Crystal & Symmetry & Theory & Remark & Result & experiment \\
\hline
Ag-Ti compound AgTi$_{4}$ & I4/mmm & r2SCAN meta-GGA & - & mass density 5.784 g/cc; average nearest-neighbor distance 2.851 Å; a-axis lattice constant 2.911 Å; c lattice constant 20.29 Å; average Ti-site bond length (12 nearest neighbors) 2.893 Å & - \\
LuNiGa & P-6m2 & r2SCAN meta-GGA & - & mass density 9.691 g/cc; average nearest-neighbor distance 2.598 Å; a-axis lattice constant 4.185 Å; c lattice constant 3.428 Å; average Lu-site bond length (12 nearest neighbors) 2.962 Å & - \\
A15 PdTi$_{3}$ & - & r2SCAN meta-GGA & - & mass density 6.482 g/cc; average nearest-neighbor distance 2.595 Å; a-axis lattice constant 5.041 Å; average Pd-site bond length (12 nearest neighbors) 2.818 Å & a = 5.055 Å (A15) \\
CsBrF$_{2}$ & P6$_{3}$/mmc & r2SCAN meta-GGA & - & mass density 3.345 g/cc; average nearest-neighbor distance 2.234 Å; a-axis lattice constant 4.957 Å; c lattice constant 11.70 Å; average Cs-site bond length (6 nearest neighbors) 3.016 Å & - \\
barium strontium indium oxide (BaSrIn$_{4}$O$_{8}$) & Pm & r2SCAN meta-GGA & - & mass density 6.311 g/cc; average nearest-neighbor distance 2.223 Å; a-axis lattice constant 6.341 Å; lattice parameter b 4.319 Å; c lattice constant 7.955 Å; angle β between the conventional lattice vectors a and c 101.3 degrees & - \\
PbSe$_{2}$ (lead diselenide) & P4$_{2}$/mnm & r2SCAN meta-GGA & - & mass density 6.525 g/cc; average nearest-neighbor distance 2.803 Å; a-axis lattice constant 6.632 Å; c lattice constant 4.225 Å; average Se-site bond length (3 nearest neighbors) 2.818 Å & - \\
potassium lanthanum tin fluoride (KLaSnF$_{6}$) & P3 & DFT (PBEsol) & - & mass density 4.912 g/cc; average nearest-neighbor distance 2.377 Å; a-axis lattice constant 6.501 Å; c lattice constant 3.793 Å; average Sn-site bond length (9 nearest neighbors) 2.645 Å & - \\
Li-Zn compound Li$_{2}$Zn$_{3}$ & P-3m1 & r2SCAN meta-GGA & - & mass density 4.439 g/cc; average nearest-neighbor distance 2.540 Å; a-axis lattice constant 4.186 Å; c lattice constant 5.177 Å; average Li-site bond length (11 nearest neighbors) 2.671 Å & - \\
magnesium zinc aluminum germanide (Mg$_{3}$ZnAl$_{3}$Ge$_{2}$) & P-62m & r2SCAN meta-GGA & - & mass density 3.767 g/cc; average nearest-neighbor distance 2.650 Å; a-axis lattice constant 6.727 Å; c lattice constant 4.100 Å; average Zn-site bond length (9 nearest neighbors) 2.669 Å & - \\
HgAgCuSiTe$_{4}$ & I-4 & r2SCAN meta-GGA & - & mass density 6.362 g/cc; average nearest-neighbor distance 2.621 Å; a-axis lattice constant 6.277 Å; c lattice constant 12.06 Å; average distance d$_{avg}$ from Cu to the 4 nearest atoms 2.565 Å; average distance d$_{avg}$ from Ag to the 4 nearest atoms 2.761 Å & - \\
β1-AlCu$_{3}$ & - & DFT (PBEsol) & - & mass density 7.533 g/cc; average nearest-neighbor distance 2.498 Å; a-axis lattice constant 5.768 Å; average Cu-site bond length (8 nearest neighbors) 2.498 Å & a = 5.832 Å (Fe3Al type (D0_3)) \\
Cu$_{2}$LuLaO$_{2}$Te$_{2}$ & P4mm & DFT (PBEsol) & - & mass density 8.146 g/cc; average nearest-neighbor distance 2.438 Å; a-axis lattice constant 4.006 Å; c lattice constant 9.248 Å; average Lu-site bond length (4 nearest neighbors) 2.222 Å & - \\
tantalum zinc aluminum nitride (Ta$_{4}$ZnAlN$_{2}$) & P-6m2 & r2SCAN meta-GGA & - & mass density 12.77 g/cc; average nearest-neighbor distance 2.349 Å; a-axis lattice constant 2.959 Å; c lattice constant 14.47 Å; average Ta-site bond length (3 nearest neighbors) 2.193 Å & - \\
Mo$_{2}$S$_{2}$SeTe & P3m1 & rVV10 & - & mass density 6.089 g/cc; average nearest-neighbor distance 2.528 Å; a-axis lattice constant 3.351 Å; c lattice constant 12.98 Å; average Mo-site bond length (6 nearest neighbors) 2.573 Å & - \\
Mg$_{2}$CdSeTe$_{2}$ & I-4m2 & r2SCAN meta-GGA & - & mass density 4.340 g/cc; average nearest-neighbor distance 2.707 Å; a-axis lattice constant 4.498 Å; c lattice constant 18.73 Å; average Mg-site bond length (4 nearest neighbors) 2.700 Å & - \\
Ti3N4 & R-3m & r2SCAN meta-GGA & - & mass density 4.780 g/cc; average nearest-neighbor distance 1.992 Å; a-axis lattice constant 3.156 Å; c lattice constant 24.11 Å; average Ti-site bond length (first coordination sphere) 2.036 Å & - \\
ZnAuCuGeTe$_{4}$ & I-4 & r2SCAN meta-GGA & - & mass density 6.605 g/cc; average nearest-neighbor distance 2.617 Å; a-axis lattice constant 6.105 Å; c lattice constant 12.26 Å; average Te-site bond length (4 nearest neighbors) 2.648 Å & - \\
Zr-Al compound Zr$_{2}$Al & I4/mcm & r2SCAN meta-GGA & - & mass density 5.513 g/cc; average nearest-neighbor distance 2.852 Å; a-axis lattice constant 6.832 Å; c lattice constant 5.406 Å; average Al-site bond length (10 nearest neighbors) 2.882 Å & a = 6.854, c = 5.501 Å (powder, X-ray diffraction); Zr2Al (phase not stated): density = 5.654 g/cm³ (X-ray density) \\
Mg-Cd compound MgCd$_{5}$ & P-62m & r2SCAN meta-GGA & - & mass density 7.593 g/cc; average nearest-neighbor distance 3.006 Å; a-axis lattice constant 5.211 Å; c lattice constant 5.452 Å; average Cd-site bond length (12 nearest neighbors) 3.121 Å & - \\
Ag$_{2}$Ba$_{2}$SeTeCl$_{2}$ & P4mm & HSE06 hybrid DFT & - & mass density 5.641 g/cc; average nearest-neighbor distance 2.958 Å; a-axis lattice constant 4.737 Å; c lattice constant 10.07 Å; average Cl-site bond length (4 nearest neighbors) 3.069 Å & - \\
barium aluminum silver germanide (BaAlAgGe$_{2}$) & I-4m2 & r2SCAN meta-GGA & - & mass density 6.114 g/cc; average nearest-neighbor distance 2.817 Å; a-axis lattice constant 4.559 Å; c lattice constant 10.91 Å; average Al-site bond length (4 nearest neighbors) 2.685 Å & - \\
Mg4AgCu & I422 & r2SCAN meta-GGA & - & mass density 3.887 g/cc; average nearest-neighbor distance 2.753 Å; a-axis lattice constant 6.509 Å; c lattice constant 5.417 Å; average Ag-site bond length (10 nearest neighbors) 2.762 Å & - \\
V$_{2}$Na$_{2}$Br$_{5}$Cl & Amm2 & HSE06 hybrid DFT & not the ground state; doubtful: two programs disagree under PBEsol & mass density 3.147 g/cc; a-axis lattice constant 6.430 Å; lattice parameter b 7.486 Å; c lattice constant 12.78 Å; average Na-site bond length (12 nearest neighbors) 3.744 Å & - \\
Ti4S5 & I4/m & r2SCAN meta-GGA & - & mass density 3.943 g/cc; average nearest-neighbor distance 2.414 Å; a-axis lattice constant 7.744 Å; c lattice constant 4.940 Å; average S-site bond length (first coordination sphere) 2.464 Å & Ti4S5 (P63/mmc): density = 3.93 g/cm³ (X-ray density, X-ray powder diffraction) \\